Computed values

MACE-MPA-0 (machine-learned potential) predicts that ZrMnZn4 (F-43m) has a lowest ω_opt(Γ) (< 0 if imaginary) of 67.51 cm⁻¹.
PBEsol gives PbPtO4 (Cmmm) (on the lattice of SnPtO4) an average DOS within approximately ±0.2 eV of the Fermi level of 0.117 states/eV per atom.
HSE06 gives tetragonal AgInS2 (+2% uniaxial strain along [100]) a lowest ω_opt(Γ) (< 0 if imaginary) of 38.25 cm⁻¹.
GFN1-xTB (tight binding) gives beta-Si3N4 (P63/m) (+2.25% shear strain between [0001] and [11-20]) (remark: without LO-TO splitting) an ω_max(Γ) of 849 cm⁻¹. As measured, unstrained Si3N4 (beta, P63/m) has a highest zone-centre phonon of 1045 cm⁻¹ (ceramic, 300 K, micro-Raman).
r²SCAN gives MgZn5Se4Te2 (P3m1) a volume per atom of 25 A^3/atom.
PBEsol predicts that GdSeF (P4/nmm) has a lowest ω_opt(Γ) (< 0 if imaginary) of 78.47 cm⁻¹.
r²SCAN gives CdAlGaSe3Te (P1) (+3% biaxial strain in the (100) plane, other dimensions held) an E(ε) − E(0) of 13.21 meV per atom and a mean in-plane stress σ_∥ (positive = tensile) of 2.369 GPa.
PET-OMat-S (machine-learned potential) gives CaAuLi (Imm2) a lowest ω_opt(Γ) (< 0 if imaginary) of 46.66 cm⁻¹.
HSE06 predicts that La4Hg3Ga (R-3m) (remark: without LO-TO splitting) has an ω_max(Γ) of 112 cm⁻¹.
HSE06 gives V3Cu (Cmmm) (at 10 GPa) a lowest ω_opt(Γ) (< 0 if imaginary) of 87.99 cm⁻¹.
PET-OMAD-S (machine-learned potential) gives Pt9CdIn2 (P-3m1) a polycrystalline transverse sound velocity of 1.786 km/s and a θ_D^el of 238.4 K.
r²SCAN gives PbGe3 (R-3m) (on the lattice of SnGe3) an average DOS within approximately ±0.2 eV of the Fermi level of 0.089 states/eV per atom.